Computed values

compound; symmetry; system; theory; remark; result; lab value
La5O2NS4; C2/m; -; r2SCAN; -; "rigidity modulus 40 GPa; Young's modulus 103 GPa"; -
Al3BaLiN4; Cm; -; r2SCAN+rVV10; -; atomic volume 12 Å^3/atom; -
Be4Hg15GdAsSe19; P1; (010) face; r2SCAN+rVV10; perhaps lowered by a distortion; γ_surf 0.4 J/m²; -
AgBiTe2; R-3m; -; r2SCAN+rVV10; -; "rigidity modulus 21 GPa; Young's modulus 57 GPa"; -
SnFe2; R-3m; -; r2SCAN; -; E_form 0.1 eV per atom; -
aluminum tetraoxycarbide; P21; -; r2SCANh; -; atomic volume 12 Å^3/atom; Al4CO4 (Cmc21): volume 12.46 Å³/atom (diffraction)
CrAlFeO4; Imma; (211) face; r2SCAN; may be polar; γ_surf 1.6 J/m²; -
Cr4Fe2O15; P1; -; r2SCAN+U+rVV10; -; atomic volume 15 Å^3/atom; -